Task: estimate the r²SCAN+U result for Ba<sub>2</sub>Cr<sub>2</sub>CsF<sub>11</sub> (I4/mmm, #139).
Answer: modulus of rigidity (G) 17 GPa and elastic modulus 45 GPa

Task: estimate the r²SCAN result for BaFeTeO6 (C2).
Answer: mean free path above which phonons carry half of the heat at 300 K (Boltzmann transport, r²SCAN) 23.2 nm and four-phonon contribution to the total scattering rate of heat-carrying phonons at 300 K (BTE, r2SCAN) 5.0 %

Q: What does r²SCAN give for Mg7SiN6 (Ibam)?
A: The lattice thermal conductivity κ<sub>a</sub> at 300 K from r2SCAN BTE calculations is 9.10 W/m·K, the b-axis lattice thermal conductivity at 300 K from the Boltzmann transport equation with r2SCAN is 9.26 W/m·K, the c-axis lattice thermal conductivity at 300 K from the Boltzmann transport equation with r2SCAN is 7.38 W/m·K, the mean free path above which phonons carry half of the heat at 300 K (Boltzmann transport, r²SCAN) is 54.8 nm, the r2SCAN-BTE orientationally averaged lattice thermal conductivity at 300 K in the isotopically pure limit is 8.68 W/m·K and the four-phonon contribution to the total scattering rate of heat-carrying phonons at 300 K (BTE, r2SCAN) is 6.4 %.

Q: What does r²SCAN+rVV10 give for the (10-12) facet of Al<sub>2</sub>Ge<sub>2</sub>Tb (P-3m1, #164)?
A: The work function is 4.24 eV.

Task: estimate the r²SCAN+rVV10 result for In2Se2S (I41md).
Answer: atomic volume 32.9 Å3/atom

Task: estimate the r²SCAN+rVV10 result for NaLuTe2 (R-3m).
Answer: modulus of rigidity (G) 24 GPa and elastic modulus 58 GPa

Task: estimate the r²SCAN result for the (101) surface of V6Mo5Ir (Immm).
Answer: surface energy 3.28 J/m^2

Q: What does r²SCANh give for HgO<sub>6</sub>Pt<sub>3</sub> (Cmmm, #65)?
A: The calculated direct band gap is 1.00 eV, the density is 12.43 g/cm3 and the energy above the convex hull of competing phases is -56 meV/atom.
As measured, HgO6Pt3 (phase not stated) has a density of 12.33 g/cm³ (pycnometry).

Task: estimate the phonons alone in r²SCAN, at 300 K result for AlC<sub>2</sub>Nb<sub>3</sub> (P6<sub>3</sub>/mmc, #194).
Answer: electron MFP at 300 K from r²SCAN 6.6 nm

Task: estimate the HSE result for cadmium metavanadate (CdV<sub>2</sub>O<sub>6</sub>) (C2/m, #12).
Answer: atomic volume 14.4 Å3/atom
As measured, it has a volume of 12.01 Å³/atom (diffraction).

Task: estimate the r²SCAN result for the (131) facet of Mg<sub>2</sub>Na<sub>3</sub>S<sub>6</sub>Sb (C2/m, #12).
Answer: ionization potential (IP) 5.58 eV

Q: What does HSE give for Rb3NaRu2O8 (P-3m1) (remark: without spin-orbit coupling)?
A: The p-type Fermi surface complexity factor calculated with the HSE06 hybrid functional is 0.6, the HSE06 hole effective mass along the lightest direction is 17.93 mₑ, the largest eigenvalue of the HSE06 hole effective mass tensor is 37.11 mₑ, the min[E<sub>VB1</sub>(k) − E<sub>VB2</sub>(k)] for the top two valence bands near the VBM (HSE06) is 0.01 eV, the assured p-type complexity factor at the HSE06 level is 0.6 and the assured hole density-of-states effective mass (HSE06) is 10.16 mₑ.

Task: estimate the GGA-PBEsol result for Nb5Rh (Cmmm) (wavelength: 633, thickness: 10).
Answer: smallest principal plasma frequency ħω_p 5.57 eV, intermediate-to-maximum principal plasma frequency ratio 0.93, R at 633 nm 72 %, −ε<sub>1</sub>/ε<sub>2</sub> at 633 nm 0.57, L* 86 and a* 1

Q: What does r²SCAN give for Cd<sub>2</sub>Se<sub>3</sub>Zn (Imm2, #44)?
A: The atomic volume is 26.7 Å3/atom.

Q: What does r²SCAN give for coesite (SiO2) (C2/c)?
A: The lattice thermal conductivity κ<sub>a</sub> at 300 K from r2SCAN BTE calculations is 9.39 W/m·K, the b-axis lattice thermal conductivity at 300 K from the Boltzmann transport equation with r2SCAN is 6.96 W/m·K, the c-axis lattice thermal conductivity at 300 K from the Boltzmann transport equation with r2SCAN is 9.23 W/m·K, the mean free path above which phonons carry half of the heat at 300 K (Boltzmann transport, r²SCAN) is 46.2 nm, the r2SCAN-BTE orientationally averaged lattice thermal conductivity at 300 K in the isotopically pure limit is 9.06 W/m·K and the four-phonon contribution to the total scattering rate of heat-carrying phonons at 300 K (BTE, r2SCAN) is 15.0 %.
In experiments on SiO2 (quartz, P3121), the thermal conductivity is 7.25 W/(m K) (in the basal plane, 273 K). In experiments on SiO2 (α-quartz, P3121), the thermal conductivity is 10.4 W/(m K) (single crystal, along c, 300 K).

Task: estimate the Boltzmann equation in r²SCAN result for AsBaFZn (P4/nmm, #129) (temperature: 480).
Answer: isotropic average of the lattice thermal conductivity tensor at 480 K (Boltzmann transport, r2SCAN meta-GGA) 2.53 W/m·K, 480 K lattice thermal conductivity (LTC) in the lowest-κ direction from r2SCAN Boltzmann transport calculations 1.95 W/m·K, κ<sub>L</sub> anisotropy (max/min) at 480 K from the r²SCAN phonon BTE 1.45, average phonon linewidth-to-frequency ratio at 480 K from the Boltzmann transport equation with r2SCAN 4.05 % and ratio of coherence conductivity κ<sub>c</sub> to total lattice thermal conductivity κ<sub>L</sub> at 480 K (BTE with the r2SCAN functional) 6.51 %

Task: estimate the r²SCAN result for AgCoZr₄ (No. 123).
Answer: calculated band gap 0.00 eV

Q: What does r²SCAN+U give for Cu<sub>6</sub>O<sub>8</sub>Sn (Fm-3m, #225)?
A: The largest atomic magnetic moment is 0.62 μ_B, the magnetization is 0.00 T and the lowest energy among non-FM spin configurations, referenced to FM is -48 meV per magnetic atom.

Task: estimate the r²SCAN+rVV10 result for LiNdO<sub>6</sub>Ti<sub>2</sub> (Pmc2<sub>1</sub>, #26).
Answer: density 5.11 g/cm3 and energy above the convex hull of competing phases 11 meV/atom

Task: estimate the r²SCAN result for Ho2MgTiO6 (P21/c).
Answer: atomic volume 11.1 Å3/atom

Task: estimate the r²SCAN result for the (101) surface of L10 NiPt (P4/mmm).
Answer: work function 4.99 eV

Q: What does r²SCAN give for the (010) facet of yttrium indate (YInO<sub>3</sub>) (I2<sub>1</sub>2<sub>1</sub>2<sub>1</sub>, #24)?
A: The surface energy is 2.05 J/m^2.

Q: What does Boltzmann equation in r²SCAN give for Al<sub>6</sub>Ge<sub>5</sub> (R-3c, #167)?
A: The ratio of coherence conductivity κ<sub>c</sub> to total lattice thermal conductivity κ<sub>L</sub> at 300 K (BTE with the r2SCAN functional) is 4.26 %, the ratio of the largest to the smallest principal lattice thermal conductivity at 300 K calculated with r2SCAN is 1.13, the κ<sub>lat</sub> along the lowest-conductivity axis (T = 300 K, r²SCAN) is 6.21 W/m·K, the r2SCAN average phonon linewidth-to-frequency ratio at 300 K is 1.9 % and the isotropic average of the lattice thermal conductivity tensor at 300 K (Boltzmann transport, r2SCAN meta-GGA) is 6.48 W/m·K.

Task: estimate the Boltzmann equation in PET-OMat, on a structure that the potential relaxed and DFT didn't result for Ca<sub>2</sub>O<sub>8</sub>V<sub>3</sub> (C2/m, #12) (temperature: 300) (remark: without scattering by spins).
Answer: κ<sub>L</sub> along b at 300 K (BTE, MLIP) 5.54 W/m·K and c-axis κ<sub>lat</sub> at 300 K from Boltzmann transport with a machine-learned force field 6.77 W/m·K